Computed values

At the DFT (PBEsol) level, neutral H in an interstitial position in rock-salt sodium iodide (supercell of 32 atoms) (remark: doubtful) shows a highest spin moment of any atom of 0.596 Bohr magnetons. At the DFT (PBE) level, a substitutional Cr impurity at the W site in WSiC2 in R3m (1 of 7 replaced) (remark: doubtful) shows a highest spin moment of any atom of 1.768 Bohr magnetons. According to PW91, a neutral N vacancy (site 4 of 6) in InGa3Al2N6 in P3m1 (supercell of 36 atoms) has a highest spin moment of any atom of 0.054 Bohr magnetons. At the DFT (PBEsol) level, a (100)-oriented TiVO4 surface in P-42_1m (t_film = 6.8 Å) shows a highest spin moment of any atom of 1.143 Bohr magnetons. According to rev-vdW-DF2, Ag2Cr3Se5STe in P31m has a highest spin moment of any atom of 0.630 Bohr magnetons. In experiments on BiFeO3 (R3c), the ordered moment is 3.7 μB (perovskite, for Fe, neutron diffraction). According to DFT (PBE), rhombohedral bismuth ferrite has a highest spin moment of any atom of 3.597 Bohr magnetons. According to r2SCAN meta-GGA, K6MnO4 in P6_3mc has a highest spin moment of any atom of 3.768 Bohr magnetons. According to DFT-LDA, a nanosheet of InCr2FeO4Cl4 (remark: not the ground state) has a highest spin moment of any atom of 3.682 Bohr magnetons. According to AM05, a (100)-oriented chromium niobate surface in I-4m2 (t_film = 7.7 Å) has a highest spin moment of any atom of 2.753 Bohr magnetons. At the DFT (PBEsol) level, a substitutional F impurity at the O site in SiGeN2O in P2_1 (x_F = 25%) (remark: doubtful) shows a highest spin moment of any atom of 0.332 Bohr magnetons. In experiments on CoC2N2S2 (C2/m), the ordered moment is 3.018 μB (for Co, 1.5 K, powder neutron diffraction). At the rVV10 level, CoC2N2S2 in C2/m shows a highest spin moment of any atom of 0.755 Bohr magnetons. Experiment gives MnS (Fm-3m) an ordered moment of 4.54 μB (powder, for Mn, 4.2 K, neutron diffraction). At the rSCAN level, manganese sulfide in R-3m shows a highest spin moment of any atom of 4.220 Bohr magnetons.